Calculated properties

CuAl2 (space group C2/m) by PET-MAD-S 1.6 (machine-learned potential) -> formation energy from the elements -0.07 eV atom⁻¹; vs experiment: CuAl2 (θ, I4/mcm): formation enthalpy = -0.139 eV/atom
Al4PAs3 (space group Amm2) by PBE -> formation energy from the elements -0.53 eV atom⁻¹
WMoS2Se2 (space group P3m1), +3% biaxial strain in the (0001) plane, other dimensions held by GFN1-xTB (tight binding) -> computed band gap 0.52 eV; vs experiment: WMoS2Se2 (alloy, P63/mmc): optical gap = 1.74 eV (nanostructure, UV-Vis absorbance)
ZnCd2Pt (space group P4/mmm) by optB88-vdW -> average DOS within approximately ±0.2 eV of the Fermi level 0.371 states/eV per atom, mean Fermi velocity ⟨v_F⟩ 9.355 10⁵ m/s
AuNaH2O2 (space group Pm), at 8 GPa by PBEsol -> volume 9.4 Å^3/atom
NiHfGe2 (space group Pmmn) by PBE -> volume 15.9 Å^3/atom
Al3Ga3N4P2 (space group Cm) by PBEsol (remark: doubtful) -> average DOS within approximately ±0.4 eV of the Fermi level 0.035 states/eV per atom
copper(II) sulfide (space group Fm-3m) by SevenNet-l3i5 (machine-learned potential) -> volume 14.7 Å^3/atom; vs experiment: CuS (P63/mmc): volume = 16.96 Å³/atom (295 K, diffraction)
Ni2Pd (space group P-3m1) by revPBE -> total magnetic moment per atom 0.56 Bohr magnetons per atom
Mo3WN4 (space group P-3m1) by LDA -> volume 9.7 Å^3/atom
Y2VPO8 (space group I-4m2), -3% biaxial strain in the (001) plane, other dimensions held by PET-OMat-S (machine-learned potential) -> E_strain 21.61 meV atom⁻¹, mean in-plane stress (negative in compression) -9.747 GPa
NiMg3C4 (space group Immm) by PBEsol -> formation energy from the elements 0.23 eV atom⁻¹
Zr4IrCu3 (space group P4/mmm) by MACE-MPA-0 (machine-learned potential) -> formation energy from the elements -0.31 eV atom⁻¹
KInF4 (space group I-4m2), on the lattice of KGaF4 by HSE03 -> computed band gap 5.92 eV
TiZrSrBaO6 (space group P4/n) by rigid-ion Morse (force field) (remark: doubtful) -> Voigt–Reuss–Hill shear modulus 89.49 GPa, polycrystalline Young's modulus (Hill) 228.6 GPa, highest zone-center phonon frequency of the computed cell 896.8 cm⁻¹, E − E(I-4 ordering) -3.456 meV atom⁻¹, VRH Poisson's ratio 0.277, polycrystalline P-wave velocity 7.141 km s⁻¹
tetranickel nitride (space group Pm-3m) by r2SCAN -> total magnetic moment per atom 0.41 Bohr magnetons per atom
InN (space group F-43m), -3% biaxial strain in the (001) plane by LDA -> volume 14.8 Å^3/atom; vs experiment: unstrained InN (P63mc): volume = 15.39 Å³/atom (diffraction)
SnBiInTe4, sheet, -0.75% biaxial strain in its plane by PBE (remark: doubtful: the gap is so narrow that the bands may be inverted) -> direction-averaged hole mass m_h (harmonic mean) 0.260 m0
NiPtRu2Si4 (space group Pm) by WC -> average DOS within approximately ±0.2 eV of the Fermi level 0.273 states/eV per atom
BAlN2 (space group P3m1) by r2SCAN (remark: doubtful: it includes the strain energy of another functional's geometry) -> formation energy from the elements -1.07 eV atom⁻¹
B3N2As (space group Cm) by GFN1-xTB (tight binding) -> direction-averaged hole mass m_h (harmonic mean) 0.592 m0, Voigt–Reuss–Hill shear modulus 83.46 GPa, polycrystalline Young's modulus (Hill) 213.8 GPa, VRH Poisson's ratio 0.281, polycrystalline P-wave velocity 8.665 km s⁻¹
lead zirconate (space group Pm-3m), at 5 GPa by SevenNet-l3i5 (machine-learned potential) -> volume 14.5 Å^3/atom; vs experiment: PbZrO3 (Pbam) at ambient pressure: volume = 14.27 Å³/atom (100 K, diffraction)
ε-FeSi (space group P213), at 8 GPa by GW (G0W0@PBE) (remark: doubtful: the step to a band edge, which was taken from another method's bands, may not hold here) -> computed direct band gap 0.192 eV; vs experiment: FeSi (P213) at ambient pressure: smallest direct gap = 0.08 eV (single crystal, 4.2 K, infrared reflectivity and THz spectroscopy)
Ga3As2Sb (space group P3m1) by LDA -> formation energy from the elements -0.24 eV atom⁻¹
NiNa2O2 (space group Immm), +1% axial strain in the [100] direction by B3LYP -> computed band gap 3.64 eV
MnTiZn2O6 (space group P4/mmm) by PET-OMat-S (machine-learned potential) (remark: not the ground state) -> volume 10.9 Å^3/atom
CdZrNSb (space group P3m1) by PET-OMat-S (machine-learned potential) -> C11 37.14 GPa, C12 24.79 GPa, C13 45.89 GPa, C33 90.88 GPa, C44 -4.39 GPa
AgCuAsS3 (space group Cc) by PBE -> volume 20.8 Å^3/atom
emplectite (BiCuS2), (001)-plane biaxial strain: +1.2% by PBE -> maximum distance from S to its first-shell neighbors 2.608 Å
Al4GaP5 (space group Imm2), at 1 GPa by PBEsol -> computed band gap 1.42 eV
Al2GaInO6 (space group Cm) by PBE0@PBE -> computed direct band gap 5.305 eV
CuSr2O4 (space group I4/mmm), -1.5% axial strain in the [001] direction by PET-OMat-S (machine-learned potential) -> volume 13.3 Å^3/atom